At the PBEsol level, LiBiSe3 (R-3c) shows a volume of 24.1 Å³ per atom.

At the PBE level, HfTaO4 (R-3m) shows a volume of 10.7 Å³ per atom.

At the SevenNet-0+D3(BJ) (machine-learned potential) level, niobium pentoxide (Nb$_{2}$O$_{5}$) (Pmmn) (+1.5% biaxial strain in the (010) plane) shows an energy relative to the unstrained cell of 3.815 meV/atom and a mean in-plane stress, positive in tension of 2.715 GPa.

According to MEAM (force field), MnFe2 (C2/m) (remark: doubtful) has a volume of 12.0 Å³ per atom.

According to r2SCAN, GeSi$_{5}$ (Pmma) (-1.6% uniaxial strain along [010]) has a lattice constant a of 11.63 Å, a lattice constant b of 3.810 Å, a lattice constant c of 5.498 Å, a density of 2.905 g/cm³, a mean distance to the nearest neighbour of 2.353 Å and a shortest distance from Si to its first shell of neighbours of 2.346 Å.

According to PBEsol, beta-silicon nitride (started as P63) has an energy relative to the P31c structure of -0.40 meV/atom.

According to r2SCAN, zinc germanium nitride (ZnGeN$_{2}$) (R3m) has a volume of 11.5 Å³ per atom. In the lab, ZnGeN2 (Pna21) shows a volume of 11.40 Å³/atom (diffraction).

At the PET-OMat-S (machine-learned potential) level, Na$_{2}$NiCoAs$_{2}$ (P$\bar{4}$m2) shows a lowest optical phonon at the zone centre (negative if imaginary) of 102.3 cm⁻¹.